GGA-PBEsol run on AgF6KZr (P312), at 20 GPa (remark: without LO-TO splitting) finished: maximum zone-center phonon frequency (no LO-TO splitting) = 620 cm-1
WC run on CGe2Pb2Sn (I-4m2), +5.4% shear strain between [001] and [110] (remark: without LO-TO splitting) finished: maximum zone-center phonon frequency (no LO-TO splitting) = 406 cm-1
HSE run on Ga2GdIr2 (I4/mmm), -1% uniaxial strain along [001] (remark: without LO-TO splitting) finished: maximum zone-center phonon frequency (no LO-TO splitting) = 265 cm-1
GGA-PBEsol run on AuGa2AlSb4 (C2/m) (remark: without LO-TO splitting) finished: maximum zone-center phonon frequency (no LO-TO splitting) = 222 cm-1
PET-OMAD-S (machine-learned potential) run on AgCu (R-3m) (remark: without LO-TO splitting) finished: maximum zone-center phonon frequency (no LO-TO splitting) = 221 cm-1
HSE run on Ge2MoSn (Pmc2_1) (remark: without LO-TO splitting) finished: maximum zone-center phonon frequency (no LO-TO splitting) = 285 cm-1
DFT-LDA run on S5SeSn2Zr (P3m1) (remark: without LO-TO splitting) finished: maximum zone-center phonon frequency (no LO-TO splitting) = 351 cm-1
r²SCAN run on CdZn2Zr (P4/mmm) (remark: without LO-TO splitting) finished: maximum zone-center phonon frequency (no LO-TO splitting) = 190 cm-1
HSE run on zinc molybdate (P2/c) (remark: without LO-TO splitting) finished: maximum zone-center phonon frequency (no LO-TO splitting) = 917 cm-1 [experiment: highest zone-centre phonon = 878 cm⁻¹ (powder, FT-Raman)]
r²SCAN run on AgCs2Se4Ta (Fddd), +2% uniaxial strain along [010] (remark: without LO-TO splitting) finished: maximum zone-center phonon frequency (no LO-TO splitting) = 281 cm-1
GGA-PBEsol run on Hf2CN4 (P-3m1) (remark: without LO-TO splitting) finished: maximum zone-center phonon frequency (no LO-TO splitting) = 2086 cm-1
GGA-PBEsol run on AgAlSTe (I212121) (remark: without LO-TO splitting) finished: maximum zone-center phonon frequency (no LO-TO splitting) = 404 cm-1
GFN1-xTB (tight binding) run on Ge3SiSn4 (Pmm2) (remark: without LO-TO splitting) finished: maximum zone-center phonon frequency (no LO-TO splitting) = 300 cm-1
GGA-PBEsol run on MgAuZn2 (P4/mmm) (remark: without LO-TO splitting) finished: maximum zone-center phonon frequency (no LO-TO splitting) = 267 cm-1
DFT-LDA run on HF (Cmc21), at 1 GPa (remark: doubtful; without LO-TO splitting) finished: maximum zone-center phonon frequency (no LO-TO splitting) = 2463 cm-1
r²SCAN run on BIn3N2P2 (P3m1) (remark: without LO-TO splitting) finished: maximum zone-center phonon frequency (no LO-TO splitting) = 917 cm-1
HSE run on Cd3Zn2Se3STe (Cm), +2% uniaxial strain along [010] (remark: without LO-TO splitting) finished: maximum zone-center phonon frequency (no LO-TO splitting) = 294 cm-1
GGA-PBEsol run on AgAlCd2Te4 (I-42m) (remark: without LO-TO splitting) finished: maximum zone-center phonon frequency (no LO-TO splitting) = 298 cm-1
GGA-PBEsol run on Ag2ScGe (P4/mmm) (remark: without LO-TO splitting) finished: maximum zone-center phonon frequency (no LO-TO splitting) = 232 cm-1
r²SCAN run on AuInSn2 (I-4m2) (remark: without LO-TO splitting) finished: maximum zone-center phonon frequency (no LO-TO splitting) = 119 cm-1
optPBE-vdW run on CdSe3TeZn3 (P3m1), -0.75% uniaxial strain along [11-20] (remark: without LO-TO splitting) finished: maximum zone-center phonon frequency (no LO-TO splitting) = 212 cm-1
GGA-PBEsol run on Zn3Sc2Os (P4/mmm) (remark: without LO-TO splitting) finished: maximum zone-center phonon frequency (no LO-TO splitting) = 321 cm-1
HSE run on Al2NbRu (P4/mmm) (remark: without LO-TO splitting) finished: maximum zone-center phonon frequency (no LO-TO splitting) = 402 cm-1
HSE run on S2Sc3 (R-3m), +2.25% shear strain between [11-20] and [0001] (remark: without LO-TO splitting) finished: maximum zone-center phonon frequency (no LO-TO splitting) = 346 cm-1
r²SCAN run on Ge3MoSiW (Cm) (remark: without LO-TO splitting) finished: maximum zone-center phonon frequency (no LO-TO splitting) = 352 cm-1
r²SCAN run on GaGeMn (P4/nmm), -3.6% biaxial strain in the (100) plane (remark: without LO-TO splitting) finished: maximum zone-center phonon frequency (no LO-TO splitting) = 285 cm-1
PET-OMat-S (machine-learned potential) run on Ca4Pd4ZnHg (C2/m) (remark: without LO-TO splitting) finished: maximum zone-center phonon frequency (no LO-TO splitting) = 205 cm-1
PET-OMAD-S+D3(BJ) (machine-learned potential) run on Ga2TeSe (P-6m2), -1.2% uniaxial strain along [11-20] (remark: without LO-TO splitting) finished: maximum zone-center phonon frequency (no LO-TO splitting) = 298 cm-1
HSE run on cubic Cs2NaAlF6 (Fm-3m), +2% biaxial strain in the (001) plane, other dimensions held (remark: without LO-TO splitting) finished: maximum zone-center phonon frequency (no LO-TO splitting) = 516 cm-1
BEEF-vdW run on Ca2H4Pt (I4/mmm) (remark: without LO-TO splitting) finished: maximum zone-center phonon frequency (no LO-TO splitting) = 2007 cm-1
rVV10 run on HfNbSe2Te2 (P-3m1) (remark: without LO-TO splitting) finished: maximum zone-center phonon frequency (no LO-TO splitting) = 256 cm-1
GGA-PBEsol run on AlGaIn2P2Sb2 (Cm) (remark: without LO-TO splitting) finished: maximum zone-center phonon frequency (no LO-TO splitting) = 368 cm-1